Calculated properties

## Hf$_3$Sc (space group #194), -1.6% uniaxial deformation along [0001]
PET-OMAD-S (machine-learned potential) results
E$_{strained}$ − E$_{unstrained}$: 2.388 meV per atom
uniaxial stress (tension positive): -2.071 GPa

## Sn$_4$SSe$_2$Te (space group #6)
LDA results
calculated minimum direct energy gap: 0.739 eV

## AlPtFeMn (space group #216)
MACE-MPA-0 (machine-learned potential) results
average volume per atom: 13.5 Å^3/atom

## NiTi$_2$HfSi$_4$ (space group #6), under 5 GPa
PBEsol results
longest Ti bond length in the first coordination shell: 2.810 Å
change in cell volume: -3.840 %

## NiVHfSi$_2$ (space group #119), in the HfTiNiSi$_2$ lattice
PBEsol results
magnetization M: 0.08 μ_B/atom

## alpha-quartz germanium oxide (space group #152)
HSEsol results
calculated minimum direct energy gap: 5.098 eV
measured: band gap = 6.6 eV (hexagonal, quartz type)

## CrVTe4 (space group P2/m)
rev-vdW-DF2 results
density of electronic states g(E) within roughly 0.2 eV on either side of the Fermi level: 0.741 states/eV per atom
near-E$_F$ spin polarization: 67.95 %
maximum local spin moment: 2.683 μ_B

## Mn2SeTe (space group P2/m)
r2SCAN results
average volume per atom: 22.5 Å^3/atom

## ordered InAs$_{0.625}$Sb$_{0.375}$ (space group #25), Pmm2 configuration, 54% heteroatomic pairs
PET-OMat-S (machine-learned potential) results
G$_{VRH}$: 21.40 GPa
modulus of elasticity (Hill average): 55.07 GPa
energy relative to the Pm ordering: -1.763 meV per atom
VRH Poisson's ratio: 0.286
estimated Vickers hardness (empirical correlation): 3.232 GPa
isotropic aggregate V$_P$: 3.656 km/s

## HfSSe, two-dimensional structure
PBE results
calculated energy band gap: 0.73 eV

## SnHfS$_3$O (space group #8), +1.2% uniaxial deformation along [010]
r2SCAN results
longest Hf bond length in the first coordination shell: 2.210 Å
mean transverse strain ε$_{trans}$: -0.263 %

## ordered GaTe$_{0.5}$Se$_{0.5}$ (space group #156)
MACE-MPA-0+D3(BJ) (machine-learned potential) results
bulk elastic modulus: 30 GPa

## SrSi2 (space group P4132)
PBEsol results
bulk elastic modulus: 63 GPa
measured: bulk modulus = 50.3 GPa (SrSi2 type)

## Hf$_2$BiKO$_6$ (space group #225)
MACE-MPA-0 (machine-learned potential) results
E − E(Amm2): 140.1 meV per atom

## Sr2PdAu3Ge4 (space group Ibam), Ibam order with 25% unlike pairs
optB88-vdW results
remark: doubtful: it includes the strain energy of another functional's geometry
energy relative to the C222 ordering: -2.202 meV per atom

## WReTe4, sheet
r2SCAN results
remark: doubtful: it includes the strain energy of another functional's geometry
enthalpy of formation: 0.02 eV/atom

## BaS2 (space group I4/mmm)
MACE-MPA-0+D3(BJ) (machine-learned potential) results
remark: doubtful: it relaxed to a cell whose proportions differ from the given one's by over 8%; without LO-TO splitting
highest-frequency Γ mode without LO–TO splitting: 517 cm^-1
measured: BaS2 (C2/c): highest zone-centre phonon = 474 cm⁻¹ (nanostructure, Raman)

## Mn$_2$ScSb$_2$ (space group #164), -2.4% (0001) biaxial strain
MACE-MPA-0 (machine-learned potential) results
E$_{strained}$ − E$_{unstrained}$: 6.037 meV per atom
mean in-plane stress σ$_∥$ (positive = tensile): -1.844 GPa

## Al$_5$Ti$_3$ (space group #47), +1% (010) biaxial strain
EAM (force field) results
average volume per atom: 17.3 Å^3/atom

## magnesium germanium nitride (space group #156), under uniaxial strain of +3% in the [0001] direction, other dimensions fixed
LDA results
E$_{strained}$ − E$_{unstrained}$: 9.414 meV per atom
uniaxial stress (tension positive): 8.384 GPa

## V4CN3 (space group Pm-3m), at 7.5 GPa
GFN1-xTB (tight binding) results
bulk elastic modulus: 207 GPa

## anhydrite (calcium sulphate) (space group #63)
LDA results
average volume per atom: 12.2 Å^3/atom
measured: volume = 12.72 Å³/atom (diffraction)

## cassiterite (stannic oxide), +0.5% (001) biaxial strain
PBE results
lowest optical phonon frequency at Γ (imaginary shown as negative): 114.0 cm^-1

## GaCuLi$_6$ (space group #187)
PBEsol results
density of electronic states g(E) within roughly 0.2 eV on either side of the Fermi level: 0.374 states/eV per atom

## W$_2$NbTaSe$_8$ (space group #187), under uniaxial strain of -1.5% in the [11$\bar{2}$0] direction, other dimensions fixed
r2SCAN+D3(BJ) results
density of electronic states g(E) within roughly 0.4 eV on either side of the Fermi level: 0.352 states/eV per atom
E$_{strained}$ − E$_{unstrained}$: 2.936 meV per atom
uniaxial stress (tension positive): -2.853 GPa

## rock salt magnesium selenide
CHGNet 0.3.0 (machine-learned potential) results
bulk elastic modulus: 61 GPa
measured: bulk modulus = 62.8 GPa (powder, energy-dispersive X-ray diffraction under pressure)

## beta-germanium(IV) nitride (space group #176), +1.5% (0001) biaxial strain
PBEsol results
lattice strain Δd/d$_0$ of the (0001) planes: -0.639 %

## wurtzite AlAs (space group P63mc)
PET-MAD-S 1.6 (machine-learned potential) results
bulk elastic modulus: 69 GPa
measured: AlAs (zincblende, F-43m): bulk modulus = 77 GPa

## yttrium niobate (space group #31)
MACE-MPA-0 (machine-learned potential) results
average volume per atom: 13.5 Å^3/atom
measured: YNbO4 (C2/c): volume = 12.22 Å³/atom (diffraction)

## CoIrRuW (space group #47)
PW91 results
remark: doubtful: it includes the strain energy of another functional's geometry
enthalpy of formation: -0.14 eV/atom

## Sc3YB2N6 (space group Cm)
r2SCAN results
conduction-band effective mass: 1.27 mₑ

## Th$_3$Si$_2$ (space group #127), +1% (100) biaxial strain
PBEsol results
lowest optical phonon frequency at Γ (imaginary shown as negative): 63.80 cm^-1